[rSCAN] TaAgCo2 (space group P4/mmm): volume per atom = 14 Å³ per atom
[r2SCAN+rVV10] ScGaN2 (space group R-3m), -1% uniaxial strain parallel to [0001]: volume per atom = 10 Å³ per atom
[LDA] Ti4AuAg (space group Cmmm): volume per atom = 16 Å³ per atom
[Stillinger-Weber (force field)] ZnCd3SSe2Te (space group Cm), +3% uniaxial strain along [010]: volume per atom = 27 Å³ per atom
[PET-MAD-S 1.6 (machine-learned potential)] silicon(IV) sulfide (SiS2) (space group Ibam): volume per atom = 24 Å³ per atom [expt.: SiS2 (I-42d): volume 21.34 Å³/atom (diffraction)]
[r²SCAN] Zr3BN (space group R-3): volume per atom = 16 Å³ per atom
[HSE06] Hg3STe2 (space group Cc): volume per atom = 32 Å³ per atom
[LDA] TiRuIrAl (space group F-43m): volume per atom = 13 Å³ per atom